First-principles data

HSE gives Mg3S2Se2Zn (Pm) (2 + 2 superlattice) a mass density of 3.167 g/cc, a nearest-neighbor distance averaged over all atoms of 2.431 angstrom, an a-axis length of 5.728 angstrom, a b-axis lattice constant of 8.114 angstrom, a c-axis length of 8.130 angstrom and a conventional-cell β of 90.01 deg. EV93 gives CdCsMgRbSb2 (Pmm2) (1 + 1 superlattice) an electron band mass of 0.21 m0. DFT-LDA gives L21 Co2MnSi an E_form of -0.4 eV/atom. When it is measured, the formation enthalpy is -169.6 kJ/mol (powder, 298 K, high-temperature direct synthesis calorimetry). HISS predicts that CrB-type GeY (Cmcm) has an electronic density of states near the Fermi level (within about 0.4 eV) of 0.388 states/eV per atom. r2SCAN+D3(BJ) predicts that Ag2AsMg2P (P4/nmm) (2 + 2 superlattice) has an E_form of -0.4 eV/atom. GGA-PBEsol predicts that Au2Ti (Cmcm) has a calculated bandgap energy of 0.0 eV. GGA-PBEsol predicts that AsCu3PY (P-3m1) (2 + 2 superlattice) has an E_form of -0.6 eV/atom. PET-MAD-S 1.6 (machine-learned potential) gives Y2SeSF2 (P2/m) (1 + 1 superlattice) an E_form of -3.2 eV/atom. HSE predicts that Ba4GeP (P4/mmm) has a bulk modulus of 27 GPa. DFT-LDA predicts that FeCoNi2 (P4/mmm) has an electronic density of states near the Fermi level (within about 0.4 eV) of 0.999 states/eV per atom, a spin polarization ratio near the Fermi energy of -35.19 % and a highest spin moment of any atom of 2.596 μ_B. GGA-PBEsol predicts that Co2NiRu3 (P3m1) has a V/N of 12 Å³/atom. HSE predicts that AsOYZn (P4/nmm) has a strong-absorption onset (α = 10 μm⁻¹) of 2.918 eV, a R(589 nm) of 29.31 %, an optical constant n at 589 nm of 3.361, an imaginary part of the refractive index at 589 nm of 0.003, an optical constant n at 193 nm of 1.218 and an imaginary part of the refractive index at 193 nm of 2.096. DFT-LDA predicts that Zr4Mn3Rh (P4/mmm) (remark: doubtful: the result may owe much to the strain of another method's geometry) has a magnetic moment per atom of 0.2 Bohr magnetons per atom. r2SCAN+D3(BJ) gives a two-dimensional structure of AlGaSSe (two layers, parallel, Se over Se) an adhesion energy between the two layers of 0.244 J/m². GGA-PBEsol gives InPtSi (P4/nmm) an E_form of -0.5 eV/atom. GGA-PBEsol predicts that PtTi3 (Pm-3m) has a V/N of 16 Å³/atom. As measured, PtTi3 (Pm-3n) has a volume of 15.91 Å³/atom (diffraction). r²SCAN predicts that GeSiZr4 (P4/nbm) (1 + 1 superlattice) has an E_form of -0.8 eV/atom. BEEF-vdW predicts that ErIrSi3 (I4mm) has an electronic density of states near the Fermi level (within about 0.4 eV) of 1.057 states/eV per atom, a spin polarization ratio near the Fermi energy of -72.44 % and a highest spin moment of any atom of 2.424 μ_B. GGA-PBEsol gives AlCo2GaMn2Rh2 (P-4m2) (2 + 2 superlattice) a V/N of 12 Å³/atom. mBJ gives FSSc (P4/nmm) an electron band mass of 0.60 m0. LAK predicts that Ag2AlInSe4 (Pm) (1 + 1 superlattice) has an electronic density of states near the Fermi level (within about 0.4 eV) of 0.042 states/eV per atom. r²SCAN predicts that AsGaHRb (P6_3mc) has a calculated bandgap energy of 1.4 eV. HSE gives Al2Np (P6/mmm) an electronic density of states near the Fermi level (within about 0.4 eV) of 0.529 states/eV per atom, a spin polarization ratio near the Fermi energy of 15.05 % and a highest spin moment of any atom of 3.802 μ_B. As measured, Al2Np (Fd-3m) has an ordered moment of 1.5 μB (polycrystal, for Np, neutron diffraction). r²SCAN predicts that Al2PSbSi2 (Pm) (1 + 1 superlattice) has a reciprocal of the direction-averaged inverse hole effective mass of 0.271 m0.